Calculated properties

Compound & Symmetry & Case & Method & Remark & Result & experiment \\
\hline
PtTe & No. 194 & - & DFT-PBEsol & - & mass density 12.52 g/cc; formation energy with respect to competing phases 131 meV/atom; density of states at the Fermi level 0.58 per eV per atom & - \\
ZnBe3Te4 & No. 215 & (331) surface & DFT (r2SCAN) & - & E_surf 0.53 J/m² & - \\
ScWO4 & No. 65 & - & r²SCAN+U & - & r2SCAN+U BTE phonon MFP at 50% thermal conductivity accumulation at 300 K 37.3 nm; four-phonon scattering fraction for heat-carrying modes at 300 K from the Boltzmann transport equation with r2SCAN+U 5.2 %; enhancement of lattice thermal conductivity by isotopic purification at 300 K (r2SCAN+U) 0.5 % & - \\
V5Ge3N & No. 193 & - & DFT (r2SCAN) & - & magnetic moment per atom 0.00 Bohr magnetons per atom & - \\
Zn4Al13O22(NO2)2F & No. 2 & element: N & the Bethe-Salpeter equation for an X-ray absorption spectrum (on r²SCAN's bands) & - & BSE absorption cross-section at the first N K-edge peak 7.62 Mb & - \\
Mg3Sb2 & No. 137 & temperature: 300 & Boltzmann equation in PET-MAD, on a structure that the potential relaxed and DFT didn't & - & mean lattice thermal conductivity κL at 300 K (BTE, machine learning potential) 4.51 W/(m·K); κph at 300 K along the most thermally conductive direction, from the BTE using a machine learning potential (MLP) 5.27 W/(m·K); lattice contribution to the thermal conductivity at 300 K, minimized over direction (Boltzmann equation, ML interatomic potential) 2.99 W/(m·K); κph anisotropy ratio (max/min, 300 K, MLFF + BTE) 1.76; direction-averaged LTC in the isotopically pure limit at 300 K (MLP-based phonon BTE) 4.57 W/(m·K); mean relative phonon linewidth at 300 K (BTE, machine-learning potential) 1.83 % & Mg3Sb2 (P-3m1): thermal conductivity = 2.08 W/(m K) (295 K) \\
Ca2Bi & No. 139 & - & hybrid DFT (HSE06) & - & theoretical smallest direct band-gap energy Eg,dir 0.69 eV & - \\
L10 PdZn & - & spin-orbit: if heavy & DFT (r2SCAN) & - & r2SCAN square-wire resistivity ρ (w = 8 nm, T = 300 K, any SOC correction included) 12.1 μΩ cm & - \\
Bi2Te3 & No. 12 & - & r²SCAN with spin-orbit coupling & - & signed inversion gap at the r2SCAN level (positive if normal, negative if inverted) 0.22 eV & - \\
BaBe8As2P4 & No. 71 & (017) surface & r²SCAN+rVV10 & - & WF 3.77 eV & - \\
Cu2TiTe3 & No. 20 & - & r²SCAN+rVV10 & - & theoretical smallest direct band-gap energy Eg,dir 0.78 eV & - \\
Nb4ReN2 & No. 139 & - & DFT (r2SCAN) & - & formation energy per atom -0.86 eV atom⁻¹ & - \\
WSe2 & R3m & carriers: holes & full matrix elements in PBEsol, on HSE06's bands & - & hole mobility μh (full matrix elements) 410 cm²/Vs & - \\
Na4InGa3Bi2Sb14 & Pm & (101) surface & r²SCAN+rVV10 & may be polar & E_surf 0.54 J/m² & - \\
Mg3VO4 & No. 166 & temperature: 300 & Boltzmann equation in r²SCAN+U & without scattering by spins & isotropically averaged lattice contribution to the thermal conductivity at 300 K (DFT+U, r2SCAN functional) 28.5 W/(m·K); r2SCAN+U BTE phonon thermal conductivity κph in the direction of poorest heat conduction at 300 K 20.78 W/(m·K); ratio of maximum to minimum directional lattice thermal conductivity at 300 K from the Boltzmann transport equation with r2SCAN+U 1.56 & - \\
GeOF2 & No. 9 & - & hybrid DFT (HSE06) & - & theoretical band gap 5.36 eV & - \\